Computed values

Within PBEsol+SOC, tetragonal MnAl4 in I4/m, no. 87 is found to have a net spin moment of 0.26 μB/atom.
Within rev-vdW-DF2, trigonal CuGaN2Se6 in P-31c, no. 163 is found to have a DOS within ~0.4 eV of EF of 0.321 states/eV per atom.
tetragonal Li2CdSiTe4 in I-42m, no. 121 (-2.25% uniaxial strain along [001], other dimensions held) was studied in PBEsol, where its computed Eg^dir equals 1.255 eV.
Within PET-OMAD-S (machine-learned potential), monoclinic AgAlTiS4 in C2, no. 5 is found to have an E_form of -0.87 eV/atom.
tetragonal Co3Cu5 in P4/mmm, no. 123 was studied in r2SCAN, where its DOS within ~0.2 eV of EF equals 0.585 states/eV per atom, its spin polarisation near the Fermi level equals -53.16 %, its elastic tensor component C11 equals 340.0 GPa, its elastic tensor component C12 equals 52.18 GPa, its elastic tensor component C13 equals 138.0 GPa and its elastic tensor component C33 equals 227.3 GPa.
As measured, C18H10Cl2O2S2 (P21/c) has a volume of 11.04 Å³/atom (130 K, diffraction). C18H10Cl2O2S2 in P21/c was studied in r²SCAN+D3(BJ)-ATM, where its atomic volume equals 11.1 Å³ per atom.
When unstrained AuCl3 (P21/c) is measured, the volume is 26.81 Å³/atom (diffraction). Within r²SCAN+D3(BJ), monoclinic auric chloride in P21/c, no. 14 (+1% biaxial strain in the (001) plane) is found to have an atomic volume of 26.1 Å³ per atom.
Within r²SCAN+D3(BJ), C11H7AuIN in P-1 (remark: without LO-TO splitting) is found to have a top zone-centre optical mode of 3192 cm⁻¹.
orthorhombic PdO2F in C2221, no. 20 was studied in HSE06, where its atomic volume equals 11.9 Å³ per atom.
CdZrF6 in P-31c was studied in HSE06+BSE, where its binding energy E_bind of the lowest momentum-direct exciton equals 2.067 eV, its energy of the first bright exciton equals 6.133 eV and its BSE refractive index at 589 nm equals 1.572.
Within r2SCAN, cubic Zr4Pt7Ge6 in Im-3m, no. 229 (at 10 GPa) is found to have a computed bandgap of 0.00 eV.
Sr3As2O4Te2 in R-3m was studied in rVV10, where its E_form equals -1.71 eV/atom.
GeTiO3 in P4mm (on the lattice of GeZrO3) was studied in PBEsol, where its E_onset (α = 10 μm⁻¹) equals 2.749 eV, its optical reflectance for 589 nm light equals 22.61 %, its refractive index n (λ = 589 nm) equals 2.813, its Im(ñ) at 589 nm equals 0.000, its refractive index n (λ = 193 nm) equals 2.341 and its Im(ñ) at 193 nm equals 2.383.
Within r²SCAN+rVV10, Fe3PbTe2 in P63/mmc is found to have a lowest optical-branch frequency at the BZ center (negative for an imaginary mode) of -46.15 cm⁻¹.
Within MACE-MPA-0 (machine-learned potential), Sn2Si4C3Ge3 in Pmm2 (+2% biaxial strain in the (010) plane, other dimensions held) is found to have a strain energy Es of 9.043 meV/atom and an avg. in-plane stress (+ = tension) of 3.907 GPa.
Within HSE06, Pt2Fe5Pd3 in P2/m (on the lattice of Mn2Fe5Pd3) (remark: doubtful: the cell isn't fully relaxed) is found to have a computed bandgap of 0.00 eV.
hexagonal CsTiI3 in P63/mmc, no. 194 (-1% biaxial strain in the (10-10) plane) was studied in LDA, where its DOS within ~0.2 eV of EF equals 0.721 states/eV per atom, its spin polarisation near the Fermi level equals 80.72 % and its maximum local spin moment equals 1.134 Bohr magnetons.
Within r²SCAN+SOC, rhombohedral Fr4MgP2 in R-3m, no. 166 is found to have an E_form of -0.40 eV/atom.
Within PBEsol, NaAs3O4I2 in Amm2 (at 2 GPa) is found to have a directionally averaged hole effective mass (harmonic mean) of 0.533 mₑ.
orthorhombic Zr2Zn3Al3 in Pmmm, no. 47 was studied in PBEsol, where its E_form equals -0.46 eV/atom.
Within WC, tetragonal Zr4RuRh in P4/mmm, no. 123 is found to have an E_form of -0.51 eV/atom.
Within r2SCAN, orthorhombic Au3AgBi2In2 in Pmmm, no. 47 is found to have a DOS within ~0.4 eV of EF of 0.382 states/eV per atom.
Within r²SCAN+D3(BJ), orthorhombic V2MoWS8 in Pmm2, no. 25 (on the lattice of Ta2MoWS8) is found to have an average nearest-neighbor distance ⟨dNN⟩ of 2.381 Å and a ⟨d⟩ from the V site to its 6 NNs of 2.374 Å.
Within LDA, hexagonal MoAl5 in P6322, no. 182 is found to have a DOS within ~0.4 eV of EF of 0.193 states/eV per atom.
Within mBJ, tetragonal LaAlOSe2 in P4/nmm, no. 129 is found to have a CBM effective mass of 1.69 mₑ.
Within PBEsol, Na2MnI6 in Fm-3m is found to have a lowest optical-branch frequency at the BZ center (negative for an imaginary mode) of -62.39 cm⁻¹.
Within BLYP, Ba3Fe2GeO9 in P-3m1 (remark: doubtful: it includes the strain energy of another functional's geometry) is found to have an E_form of -2.04 eV/atom.
When unstrained TiIr (P4/mmm) is measured, the volume is 14.74 Å³/atom (diffraction). Within r²SCAN+rVV10, tetragonal TiIr (+0.8% uniaxial strain along [110]) is found to have an atomic volume of 14.9 Å³ per atom.
Within HSE06, monoclinic Sc2CoSiGe in C2/m, no. 12 is found to have a DOS within ~0.2 eV of EF of 0.424 states/eV per atom.
Experiment gives unstrained SrNb2O6 (P21/c) a band gap of 4.18 eV (powder, UV-vis diffuse reflectance absorption edge). Within vdW-DF2, trigonal strontium metaniobate in P-31m, no. 162 (-1.6% biaxial strain in the (0001) plane) is found to have a computed Eg^dir of 3.825 eV.
Within HSE06, V8Ge in I4/mmm is found to have a DOS within ~0.2 eV of EF of 0.847 states/eV per atom.
When unstrained CoGa (Pm-3m) is measured, the volume is 11.98 Å³/atom (diffraction). B2 CoGa in Pm-3m, no. 221 (-1.5% biaxial strain in the (111) plane) was studied in PBEsol, where its atomic volume equals 11.2 Å³ per atom.